| Compound | Space group | System | Method | Remark | Result | measured |
|---|---|---|---|---|---|---|
| tetragonal AuInI$_{4}$ | I$\bar{4}$ | - | hybrid DFT (HSE06) | - | theoretical smallest valence-to-conduction band separation at the same k-point 2.38 eV; theoretical band gap including spin-orbit coupling 2.07 eV | - |
| orthorhombic Ti$_{4}$CuO$_{2}$ | Cmcm | - | DFT (r2SCAN) | - | total magnetic moment per atom 0.00 Bohr magnetons per atom | - |
| LaCu2Sn2 | P4/nmm | - | DFT (r2SCAN) | - | ΔE$_{f}$ -0.50 eV per atom | - |
| orthorhombic TiCrMn | Amm2 | (100) surface | DFT (r2SCAN) | - | E$_{surf}$ 2.58 J m-2 | - |
| trigonal Cr$_{5}$Ga | P$\bar{3}$m1 | (0001) surface | DFT (r2SCAN) | - | E$_{surf}$ 2.36 J m-2 | - |
| Sc3Ag4Al4 | Immm | (107) surface | DFT (r2SCAN) | - | E$_{surf}$ 1.20 J m-2 | - |
| orthorhombic CdGeN$_{2}$ | Pna2$_{1}$ | - | r2SCAN+rVV10 | - | shear modulus of elasticity 75 GPa; Young's modulus 195 GPa | - |
| orthorhombic BaVOF$_{4}$ | Fdd2 | - | r2SCAN+U | the magnetic order is undecided | maximum atomic magnetic moment μ$_{max}$ 0.73 μB; saturation magnetisation μ_0M_s 0.12 T; min(E$_{non}$-FM) − E$_{FM}$ 0.0 meV per magnetic atom | - |
| orthorhombic HgZn$_{2}$Te$_{2}$S | Cmc2$_{1}$ | - | G0W0 from r2SCAN (with r2SCAN's spin-orbit coupling added) | - | theoretical minimum direct band gap (G0W0+SOC) 1.61 eV; theoretical offset of the smallest direct gap above the band gap in G0W0 with SOC 0.00 eV | - |
| TlMnF6 | P-1 | - | r2SCAN+U | - | V/N 13.9 Å³ per atom | - |
| trigonal Fe$_{2}$Ga$_{3}$ | P$\bar{3}$m1 | - | DFT (r2SCAN) | - | shear modulus of elasticity 60 GPa; Young's modulus 152 GPa | - |
| ZnGa2GeAs4 | I-42m | - | AFQMC on cohesion (against r2SCAN) | - | ΔE$_{coh}$ (AFQMC − DFT) 0.05 eV per atom | - |
| tetragonal HfNbO4 | #109 | (100) surface plane | DFT (r2SCAN) | - | IP 4.05 eV | - |
| orthorhombic CuAsTe | Pnma | - | r2SCAN+rVV10 | - | ΔE$_{f}$ -0.05 eV per atom | - |
| tetragonal Cr$_{2}$Th$_{3}$N$_{6}$ | I4/mmm | (103) surface | DFT (r2SCAN) | - | E$_{surf}$ 1.56 J m-2 | - |
| AgMnF6 | P-1 | - | DFT (r2SCAN) | the magnetic order is undecided | total magnetic moment per atom 0.25 Bohr magnetons per atom | - |
| orthorhombic Co$_{3}$In$_{2}$Sn$_{2}$ | Immm | - | PBEsol+DMFT at 600 K with a fixed double counting, paramagnetic | - | DMFT bandgap E$_{g}$ in the PM phase 0.0 eV; DMFT quasiparticle mass enhancement m*/m$_{b}$ 1.67; DMFT-calculated electronic heat capacity coefficient per f.u. 28.4 mJ/(mol K²); instantaneous local moment (DFT+DMFT) 1.387 μB; long-time local moment from DMFT 0.37 μB | - |
| TlSe-type InGaSe$_{2}$ | I4/mcm | - | DFT (r2SCAN) | - | ΔE$_{f}$ -0.59 eV per atom | - |
| orthorhombic BaNiN | Pnma | - | DFT (r2SCAN) | - | bulk modulus B$_{0}$ 62 GPa | - |
| Ti2SnO6 | P-31m | no spin | DFT (r2SCAN) | - | shear modulus of elasticity 119 GPa; Young's modulus 299 GPa | - |
| Ge2Te3 | P-31m | - | HSE06 with spin-orbit coupling | - | decrease in the HSE06 bandgap on including SOC 0.00 eV; band gap calculated using HSE06 without spin–orbit coupling 0.00 eV | - |
| orthorhombic Mn$_{2}$CoSn | Imm2 | - | DFT (r2SCAN) | - | total magnetic moment per atom 0.00 Bohr magnetons per atom | Mn2CoSn (F-43m): saturation moment per atom 0.745 μB (polycrystal, 5 K, SQUID) |
| triclinic Gd$_{2}$Ge$_{2}$O$_{7}$ | P1 | - | DFT (r2SCAN) | - | V/N 13.0 Å³ per atom | volume 13.02 Å³/atom (diffraction) |
| tetragonal Mg$_{2}$CdZnS$_{4}$ | I$\bar{4}$2m | - | the RPA on the volume (on r2SCAN's orbitals) | - | V$_{RPA}$ 22.29 Å³ per atom | - |